Computed values

PBE+D3(BJ) gives TaMo<sub>3</sub>S<sub>5</sub>Se<sub>3</sub> (Pm) (+0.75% uniaxial strain along [001]) a lattice constant a of 5.603 Å, a lattice constant b of 3.235 Å, a lattice constant c of 12.34 Å, a density of 6.430 g/cm³, a mean distance to the nearest neighbour of 2.442 Å and a shortest distance from S to its first shell of neighbours of 2.406 Å.
DFT (r2SCAN) predicts that intermetallic MnFe<sub>2</sub>Pd<sub>4</sub>Ni<sub>5</sub> (Pmm2) (-1.2% biaxial strain in the (100) plane) has a density of states within about 0.4 eV of the Fermi level of 0.551 states/eV per atom, a spin polarisation near the Fermi level of -50.17 % and a largest spin moment on one atom of 3.926 μB.
DFT (LDA) predicts that 1T-VTe<sub>2</sub> (+1% uniaxial strain along [0001]) has a volume of 23.9 Å³/atom. As measured, unstrained VTe2 (C2/m) has a volume of 24.47 Å³/atom (diffraction).
HSE06@PBE predicts that Sb<sub>2</sub>Se<sub>3</sub> (Pnma) (-4.5% uniaxial strain along [001], other dimensions held) has a calculated smallest direct gap of 1.111 eV. Experimentally, unstrained Sb2Se3 (orthorhombic, Pnma) has a smallest direct gap of 1.17 eV (298 K).
DFT-PBEsol predicts that HfVSiGe (Cm) has a volume of 15.4 Å³/atom.
DFT (r2SCAN) gives the hafnium vanadium platinum silicide Hf<sub>2</sub>VPtSi<sub>4</sub> (Pm) a lattice constant a of 5.084 Å, a lattice constant b of 3.602 Å, a lattice constant c of 6.976 Å, a density of 9.318 g/cm³, a mean distance to the nearest neighbour of 2.488 Å and a β of the conventional cell of 93.65 °.
rev-vdW-DF2 gives Si<sub>2</sub>O<sub>3</sub>H<sub>2</sub> (R-3) (+2.4% uniaxial strain along [0001]) a volume of 12.6 Å³/atom. When unstrained Si2O3H2 (R-3) is measured, the volume is 12.79 Å³/atom (100 K, diffraction).
MACE-MPA-0 (machine-learned potential) predicts that cubic perovskite KBiO<sub>3</sub> (Pm-3m) has a longitudinal speed of sound in a polycrystal of 4.862 km/s, a transverse speed of sound in a polycrystal of 2.879 km/s and an elastic Debye temperature of 376.9 K.
DFT (r2SCAN) gives the barium zirconium lead oxide Ba<sub>2</sub>ZrPbO<sub>6</sub> (P4/mmm) (+1% uniaxial strain along [001]) a volume of 15.4 Å³/atom.
DFT-PBEsol predicts that the magnesium lead oxide MgPbO<sub>3</sub> (R3c) (remark: doubtful) has a hole mass (harmonic mean over directions) of 1.932 m_e.
PET-MAD-S 1.6 (machine-learned potential) predicts that ordered Cd<sub>0.5</sub>Hg<sub>0.5</sub>Te (P3m1) (+3.6% shear strain between [11-20] and [1-100]) has an energy relative to the unstrained cell of 1.803 meV/atom and a shear stress of 0.430 GPa.
DFT (LDA) gives the cobalt palladium nickel germanide CoPd<sub>2</sub>NiGe<sub>4</sub> (Pm) (at 9 GPa) a density of states within about 0.2 eV of the Fermi level of 0.291 states/eV per atom.